1. Bi3Sb3SeS2Te6, two-dimensional (2D) nanosheet, in-plane strain: -0.8%, biaxial: LDA energy relative to the unstrained structure 1.049 meV atom⁻¹, mean in-plane stress (σxx + σyy)/2 (negative in compression) -0.679 N/m
2. Pb2HfSnO6 [Pmm2, no. 25]: TPSS (remark: doubtful: it includes the strain energy of another functional's geometry) formation energy from the elements -2.08 eV atom⁻¹
3. Si3CO8 [Cmmm, no. 65]: PBE conduction-band effective mass 0.53 m_e
4. Hf2Ti2CN [Pm, no. 6]: PBE density of electronic states g(E) within roughly 0.2 eV on either side of the Fermi level 0.561 states/eV per atom
5. NiCu [Cmmm]: PBEsol cell volume per atom 10.8 Å^3/atom
6. Ga2Al2PAs3 [Amm2, no. 38]: HSE06 calculated Eg (direct) 2.007 eV
7. ordered WSe1.5S0.5 [Cm, no. 8], +1.6% isotropic strain within the (001) plane: PET-OMAD-S+D3(BJ) (machine-learned potential) energy relative to the unstrained structure 7.774 meV atom⁻¹, average of the two in-plane principal stresses (tension taken as positive) 4.135 GPa
8. orthorhombic ZnGeN2 [Pna21, no. 33]: PBEsol ρ_calc 6.085 g/cc, average nearest-neighbor distance 1.899 angstrom, a-axis length 5.447 angstrom, lattice parameter b 6.412 angstrom, cell parameter along the c axis 5.189 angstrom, mean Ge-site bond distance (CN = 4) 1.865 angstrom [expt.: a = 5.45 Å (powder, neutron diffraction, on the paper's own axes)]
9. Ga5AlAs6 [P3m1, no. 156], -2.4% isotropic strain within the (0001) plane: PBEsol cell volume per atom 21.9 Å^3/atom
10. GeSiO4 [P2], -0.5% uniaxial strain along [001]: r2SCAN lowest zone-center optical phonon frequency (negative if imaginary) 65.33 cm-1, average ε∞ 2.642, directionally averaged long-wavelength refractive index 1.625
11. Pb2TiMnO6 [Fm-3m, no. 225]: PBEsol (remark: not the ground state) cell volume per atom 11.5 Å^3/atom
12. HfZrTe2Se2, sheet: PBEsol calculated band gap 0.00 eV